Simulation summary

At the r2SCAN level, Li2BF5 in I4_1/amd shows an incompressibility of 53 GPa.
According to r2SCAN, InTlBa2 in Fm-3m has an incompressibility of 25 GPa.
Measurements on ZrO2 (P21/c) find a bulk modulus of 159 GPa (powder, 298 K, synchrotron X-ray diffraction under hydrostatic pressure). According to PBE, ZrO2 in P42/nmc has an incompressibility of 165 GPa.
At the r2SCAN level, Os2ReScB2 in P-62m shows an incompressibility of 306 GPa.
According to PBE, CrHoB4 in Cmmm has an incompressibility of 213 GPa.
At the r2SCAN+rVV10 level, InYBa2Se5 in Cmc2_1 shows an incompressibility of 40 GPa.
At the PBE level, Tm2Ag5In in R-3m (no spin) shows an incompressibility of 80 GPa.
At the r2SCAN+rVV10 level, AgSiAsTe in I2_12_12_1 shows an incompressibility of 62 GPa.